Simulation summary

We ran PBE on a nanosheet of GaInS₂ (uniaxial strain εxx = +1%, x ∥ shortest lattice vector) and found that its hole mass (harmonic mean over directions) is 3.372 m_e, its energy relative to the unstrained cell is 0.512 meV/atom and its uniaxial stress, positive in tension is 0.616 N/m.
When Pt₄Se₁₀Zr in P-3m1 is calculated with PBE+D3(BJ), the density of states within about 0.4 eV of the Fermi level is 0.225 states/eV per atom.
We ran TPSS on Al₆CoNi₂ in P-3m1 (using the CoNi₂Si₆ cell parameters) and found that its density of states within about 0.2 eV of the Fermi level is 0.486 states/eV per atom.
When NbWO4 in Cmmm is calculated with r2SCAN (remark: doubtful: the average over energy may be far from the value at the Fermi level itself, and can even change the other way), the density of states within about 0.2 eV of the Fermi level is 0.488 states/eV per atom.
Experimentally, SnO (P4/nmm) has a formation enthalpy of -285 kJ/mol (298 K). When α-tin monoxide is calculated with rev-vdW-DF2, the formation energy is -1.45 eV/atom.
In experiments on Fe (Im-3m), the ordered moment is 2.22 μB (bcc, for Fe, polarised neutron diffraction). We ran RPBE on bcc iron and found that its density of states within about 0.2 eV of the Fermi level is 0.924 states/eV per atom, its mean Fermi velocity is 4.164 10⁵ m/s, its spin polarisation near the Fermi level is 47.27 % and its largest spin moment on one atom is 2.177 μB.
When SSbScTe₂ in R3m is calculated with PBE+D3(BJ), the volume is 26.5 Å³/atom.
We ran HSE06@PBE on AgAlMo₂O₈ in P2 and found that its theoretical band gap is 2.74 eV.
When BiK₂O₆Ta in P4/mmm (using the K₂TaNbO₆ cell parameters) is calculated with PBE (remark: doubtful), the density of states within about 0.2 eV of the Fermi level is 0.110 states/eV per atom.
We ran PBEsol on CoFeMnNi₉ in P4mm and found that its volume is 10.6 Å³/atom.
When Pt2Al in P-3m1 (on the lattice of Ni2Al) is calculated with vdW-DF (remark: doubtful: a control may not isolate what it is meant to, or may not be quite as described), the density of states within about 0.2 eV of the Fermi level is 0.304 states/eV per atom.
We ran MACE-MPA-0 (machine-learned potential) on Ni₂Si₄TiW in P2/m and found that its volume is 13.2 Å³/atom.
When Cu₄OS in P-43m is calculated with MACE-MPA-0 (machine-learned potential), the formation energy is -0.27 eV/atom.
When RuCuAl4 in P4/mmm is calculated with rSCAN, the density of states within about 0.2 eV of the Fermi level is 0.316 states/eV per atom.
We ran PBE on NbS₂Te₂W in P-6m2 and found that its density of states within about 0.2 eV of the Fermi level is 0.684 states/eV per atom.
Experiment gives Ag2S (P21/c) a volume of 18.93 Å³/atom (diffraction). We ran PBE on silver sulfide in Pn-3m (remark: doubtful) and found that its volume is 26.8 Å³/atom.
We ran PBEsol on Ge₂HfSi₆Ti₃ in P2 (remark: doubtful: it includes the strain energy of another functional's geometry) and found that its formation energy is -0.59 eV/atom.
When AsFeKO₄ in P2₁2₁2₁ is calculated with PBE+U, the magnetic moment is 0.00 μB/atom.
When a nanosheet of BiSbTe₃ is calculated with PET-OMat-S (machine-learned potential), the lowest optical phonon at the zone centre (negative if imaginary) is 38.50 cm⁻¹.
We ran PBEsol on rhombohedral lanthanum aluminate (biaxial ε∥ = +2%, (11-20) plane) and found that its strain normal to the (11-20) plane is -1.351 %.
When GeO₆Si₂ in C222 (+2% uniaxial strain parallel to [001]) is calculated with PBE (remark: doubtful), the shortest distance from Ge to its first shell of neighbours is 1.761 Å and the longest distance from Ge to its first shell of neighbours is 1.761 Å.
When VWN in Cm is calculated with SCAN, the density of states within about 0.2 eV of the Fermi level is 0.702 states/eV per atom.
When HfS₄Si₄Zr₃ in I4mm is calculated with MACE-MPA-0 (machine-learned potential), the volume is 16.7 Å³/atom.
We ran PBEsol on AsCd₂Cl in R3m and found that its volume is 28.8 Å³/atom.
Measurements on unstrained FeNi (alloy, Fm-3m) find an ordered moment of 2.6 μB (for Fe, neutron diffuse scattering). When FeNi in P4/mmm (using the FePd cell parameters) is calculated with PBEsol, the density of states within about 0.2 eV of the Fermi level is 0.848 states/eV per atom, the spin polarisation near the Fermi level is -55.83 % and the largest spin moment on one atom is 2.843 μB.
When Cu₂MgO₄Si in P-3m1 (at a pressure of 3 GPa) is calculated with PBE, the volume is 10.7 Å³/atom.
Experimentally, unstrained SiC (3-layer polytype, F-43m) has a highest zone-centre phonon of 795 cm⁻¹ (Raman). When 4H-silicon carbide (biaxial ε∥ = -1.6%, (0001) plane) is calculated with PBEsol (remark: without LO-TO splitting), the highest zone-center phonon is 923 cm-1.
We ran SevenNet-l3i5 (machine-learned potential) on cadmium metastannate in Pnma and found that its energy relative to the Cm structure is -93.49 meV/atom.
When Hf₂S₆Zr in C2/m (biaxial ε∥ = -1.5%, (001) plane) is calculated with PBE+D3(BJ), the lowest optical phonon at the zone centre (negative if imaginary) is 55.36 cm⁻¹.
We ran PBE+U on CrF₁₈Li₆V₂ in C2/m and found that its magnetic moment is 0.15 μB/atom.
When Ge₃Ni₈Si in Pmm2 (+0.75% uniaxial strain parallel to [010]) is calculated with PBEsol, the density of states within about 0.4 eV of the Fermi level is 0.551 states/eV per atom, the energy relative to the unstrained cell is 0.543 meV/atom and the uniaxial stress, positive in tension is 2.014 GPa.
When GeO₃Ti in Pm-3m is calculated with GW (G0W0@LDA) (remark: doubtful: the step to a band edge, which was taken from another method's bands, may not hold here), the theoretical smallest direct gap is 3.357 eV.